Within vdW-DF, rhombohedral BaPdCuSi (R3m) is found to have a formation energy per atom of -0.5 eV per atom. Within PBEsol, CdGa4P4Se (R3m) (remark: without LO-TO splitting) is found to have a highest Γ-point phonon frequency of 367 cm-1. Within r2SCAN, hexagonal IrB (iridium monoboride) (P63/mmc) is found to have a mean atomic volume of 10 Å^3/atom. Within TASK, hexagonal Ba3InN3 (P63/m) is found to have a theoretical minimum vertical band gap of 1.684 eV. tetragonal La2PSe (P4/mmm) (keeping the La2AsSe lattice) was studied in r2SCAN, where its average nearest-neighbor distance equals 3.069 angstrom and its avg. NN distance at the P site (6 neighbors) equals 3.074 angstrom. Within PET-OMAD-S (machine-learned potential), tetragonal In2Ga2AlSb5 (I-4m2) (remark: without LO-TO splitting) is found to have a highest Γ-point phonon frequency of 312 cm-1. As measured, N2 (Pa-3) has an optical gap of 8.5 eV (film, 6 K, VUV absorption). Within DD-r2SCANH, α-nitrogen (Pa-3) (pressurized to 3 GPa) is found to have a theoretical minimum vertical band gap of 13.45 eV. Within PBEsol, ZrNiGe (P4/nmm) is found to have a bulk modulus K of 159 GPa. Within HSE06, rhombohedral ordered Hg0.2Zn0.8Te (R3m) (pressurized to 1 GPa) is found to have a lowest optical phonon frequency at Γ (imaginary shown as negative) of 22.56 cm-1. trigonal Ga6Se5S (P3m1) (pressurized to 1.5 GPa) was studied in r2SCAN+D3(BJ)-ATM, where its theoretical bandgap equals 1.4 eV. tetragonal SrHfO3 (I4/mcm) (+1% biaxial strain in the (001) plane) was studied in PBEsol, where its total energy per atom referenced to zero strain equals 2.561 meV/atom and its average in-plane stress (tensile positive) equals 3.002 GPa. rhombohedral KTlPb2Br6 (R3) was studied in r2SCAN+rVV10, where its formation energy per atom equals -1.4 eV per atom. tetragonal MgBePb2As4 (I-4) was studied in SevenNet-l3i5 (machine-learned potential), where its elastic stiffness constant C44 equals 17.06 GPa, its isotropic Poisson ratio (VRH) equals 0.390, its polycrystalline longitudinal elastic wave velocity v_l equals 3.399 km s⁻¹, its polycrystalline transverse sound velocity equals 1.444 km s⁻¹ and its Debye temperature derived from elastic moduli equals 162.1 K. ilmenite-type ZnGeO3 (R-3) (-1.2% biaxial strain in the (0001) plane) was studied in MN15-L, where its theoretical minimum vertical band gap equals 3.703 eV. Within r2SCAN, orthorhombic TaNb5As2P4 (Imm2) (ε_biax = -2% in the (001) plane) is found to have an a-axis lattice constant of 3.305 angstrom, a b-axis lattice constant of 3.308 angstrom, a c-axis length of 35.39 angstrom, a mass density of 7.888 g/cm3, an average nearest-neighbor distance of 2.534 angstrom and a shortest Nb nearest-neighbour distance of 2.524 angstrom. rhombohedral Sn5SSe2Te2 (R3m) was studied in PBEsol, where its lowest optical phonon frequency at Γ (imaginary shown as negative) equals 15.12 cm-1.